Computed values

Bi2CuAgO4 in P-6m2; MACE-MPA-0 (machine-learned potential); single-crystal elastic constant C44: 9.34 GPa; Hill-averaged Poisson ratio: 0.393
Al3B2As5 in I-4m2; B1WC; computed energy band gap: 1.38 eV
Rh2CoAgAl4 in R-3m; DFT (PBEsol); computed energy band gap: 0.00 eV
Ca8Pt in Fm-3m, keeping the Ca8Co lattice; hybrid DFT (HSE06); computed energy band gap: 0.00 eV
CoNiInSb in Pmma; hybrid DFT (HSE06) (remark: doubtful: the cells may be in different spin or electronic states, so their differences needn't come from the stated change); magnetic moment per atom: 0.36 Bohr magnetons per atom
FeCo3 in P4/mmm; PBEsol+SOC (remark: not the ground state); electronic density of states near the Fermi level (within about 0.4 eV): 1.598 states/eV per atom; max. atomic spin moment ms: 2.387 μ_B; maximum absolute local orbital moment: 0.067 μ_B
HfZrTa4Mo2C6 in Pm, -1.5% biaxial strain in the (010) plane; DFT (r2SCAN); longest Ta bond length in the first coordination shell: 2.202 Å; (010) out-of-plane strain: 1.051 %
K3BrI2 in Imm2; MS-PBEl; ΔEf: -1.61 eV atom⁻¹
hexagonal gallium monosulfide, -1.5% strain applied along the [11-20] axis; r2SCAN+D4; reciprocal of the direction-averaged inverse hole effective mass: 0.545 mₑ
C14H12Cl6Si2 in P-1, under 1.5 GPa; GLLB-SC (remark: doubtful); reciprocal of the direction-averaged inverse hole effective mass: 3.345 mₑ
BaSBr in Immm; DFT (PBEsol) (remark: without LO-TO splitting); highest Γ-point phonon frequency: 486 cm^-1
LiH3O2 in C2/m, biaxially strained by +0.75% in the (001) plane; r2SCAN+D3(BJ); E_strained − E_unstrained: -0.100 meV per atom; mean in-plane normal stress in the tension-positive convention: 0.367 GPa
C12H14N4O6Hg in P-1, keeping the C12H14N4O6Zn lattice; GW (G0W0@HSE06); computed Eg^dir: 5.291 eV
ZrTaV4 in I212121; hybrid DFT (HSE06) (remark: doubtful: it includes the strain energy of another functional's geometry); ΔEf: -0.01 eV atom⁻¹
TaTiSe4 in P-3m1; DFT (r2SCAN); electronic density of states near the Fermi level (within about 0.2 eV): 0.434 states/eV per atom
VPt4Si5 in P3m1, biaxially strained by +0.8% in the (0001) plane; hybrid DFT (HSE06); electronic density of states near the Fermi level (within about 0.2 eV): 0.244 states/eV per atom; E_strained − E_unstrained: 2.080 meV per atom; mean in-plane normal stress in the tension-positive convention: 2.607 GPa
AuSb3O6 in P2/m, at 10 GPa; TASK (remark: doubtful); reciprocal of the direction-averaged inverse hole effective mass: 2.037 mₑ
PuAl2 in P6/mmm; rev-vdW-DF2 (remark: not the ground state); electronic density of states near the Fermi level (within about 0.2 eV): 1.518 states/eV per atom; average Fermi velocity: 2.142 10⁵ m/s; spin polarization near EF: 60.93 %; max. atomic spin moment ms: 5.006 μ_B
In2Ga2B4AsP7 in P1, P1 site ordering, fraction of unlike pairs = 25%; hybrid DFT (HSE06); computed Eg^dir: 0.852 eV; ΔE relative to the P1 ordered structure (32% unlike pairs): 23.64 meV per atom
FeMnS3 in P21/m; mBEEF (remark: doubtful: it includes the strain energy of another functional's geometry); ΔEf: -0.46 eV atom⁻¹
Sc3InAlN5 in R3m, under 6 GPa; DFT (PBEsol); reciprocal of the direction-averaged inverse hole effective mass: 0.632 mₑ
MoCo2Pt in I4/mmm; MACE-MPA-0 (machine-learned potential); ΔEf: -0.07 eV atom⁻¹
BaAl2O4 in P6322, +2.4% biaxial strain in the (0001) plane, other dimensions held; hybrid DFT (HSE06); computed Eg^dir: 5.523 eV; E_strained − E_unstrained: 10.19 meV per atom; mean in-plane normal stress in the tension-positive convention: 4.629 GPa [measured: BaAl2O4 (P63): optical gap 6.5 eV (roughly, at 10 K, by ultraviolet excitation spectroscopy, on a powder)]
WMo5N3 in P3m1, (0001) biaxial strain, ε∥ = +3%, ε⊥ = 0; PET-MAD-S 1.6 (machine-learned potential); E_strained − E_unstrained: 37.15 meV per atom; mean in-plane normal stress in the tension-positive convention: 16.03 GPa